Calculated properties

Within PBEsol, CoNiF4 in P21/c (-2.25% uniaxial strain along [010], other dimensions held) is found to have a total magnetic moment per atom of 0.00 Bohr magnetons per atom.

Within PBE, HfCrGa4 in Pmmm is found to have a total magnetic moment per atom of 0.56 Bohr magnetons per atom.

Within PBE+U, Cr2TlO5 in Pmn2_1 is found to have a total magnetic moment per atom of 0.00 Bohr magnetons per atom.

Within r²SCAN, LiLaMnO4 in P4/nmm is found to have a total magnetic moment per atom of 0.43 Bohr magnetons per atom.

Within r²SCAN, SrFeNO2 in P4/mmm is found to have a total magnetic moment per atom of 0.54 Bohr magnetons per atom.

Within PBE, MgCuO2 in Amm2 is found to have a total magnetic moment per atom of 0.06 Bohr magnetons per atom.

An isolated sheet of VSnSe4 (uniaxial strain εyy = -1%, y in-plane and ⊥ shortest lattice vector) was studied in WC (remark: doubtful), where its total magnetic moment per atom equals 0.13 Bohr magnetons per atom.

Within PBE, spinel ZnNi2O4 (collinear AFM, moments changing sign from one (001) plane to the next) is found to have a total magnetic moment per atom of 0.00 Bohr magnetons per atom.

Mn2PdAu in Fm-3m was studied in LDA (VWN) (remark: not the ground state), where its total magnetic moment per atom equals 2.05 Bohr magnetons per atom.

BaMnSb2 in I4/mmm was studied in RPBE, where its total magnetic moment per atom equals 0.00 Bohr magnetons per atom.

MgMnO2 in C2/m was studied in BLYP, where its total magnetic moment per atom equals 0.00 Bohr magnetons per atom.

CdMn2ZnSe4 in Pm (+3% isotropic strain within the (100) plane) was studied in AM05+U, where its total magnetic moment per atom equals 0.00 Bohr magnetons per atom.

Hf2WTiO8 in Cmm2 (-1.2% uniaxial strain along [001]) was studied in PBEsol, where its total magnetic moment per atom equals 0.16 Bohr magnetons per atom.

Fe3MnPtNi in P4mm (-2.25% isotropic strain within the (001) plane) was studied in LDA (VWN) (remark: doubtful), where its total magnetic moment per atom equals 0.96 Bohr magnetons per atom.

Within PBE, RuIrCo2 in C2/m (uniaxially strained by -0.8% along [010]) (remark: doubtful) is found to have a total magnetic moment per atom of 0.61 Bohr magnetons per atom.

Within HSE06, an isolated sheet of VOBr (isotropic in-plane strain of +2%) is found to have a total magnetic moment per atom of 0.67 Bohr magnetons per atom.

Within rev-vdW-DF2, MnPSe3 in C2/m is found to have a total magnetic moment per atom of 0.00 Bohr magnetons per atom.

Within r2SCAN+rVV10, Ti2Pd3AlBr2 in I-4m2 (same cell size and shape as Ti2Pd3AlI2) is found to have a total magnetic moment per atom of 0.26 Bohr magnetons per atom.

Within RPBE, L10 FePt is found to have a total magnetic moment per atom of 1.68 Bohr magnetons per atom. In the lab, FePt (P4/mmm) shows a net moment of 1.7 μB/atom.

TiPt3SSe7 in P3m1 was studied in LDA, where its total magnetic moment per atom equals 0.00 Bohr magnetons per atom.

Pb2CoCdO4 in P4/mmm was studied in PBE, where its total magnetic moment per atom equals 0.23 Bohr magnetons per atom.

Within r²SCAN, Fe3Co4Pt in Cmmm (uniaxially strained by +2.4% along [001]) is found to have a total magnetic moment per atom of 2.05 Bohr magnetons per atom.

HoB2 in P6/mmm (-2% biaxial strain in the (0001) plane) was studied in PBE+U, where its total magnetic moment per atom equals 1.37 Bohr magnetons per atom. In the lab, unstrained HoB2 (P6/mmm) shows a saturation moment per atom of 3.003 μB (single crystal, 2 K, SQUID magnetization at 5 T along the easy axis).

Within PBEsol0, CdMnTe2 in Cm (+1.5% biaxial (001) strain at constant perpendicular cell length) is found to have a total magnetic moment per atom of 0.00 Bohr magnetons per atom.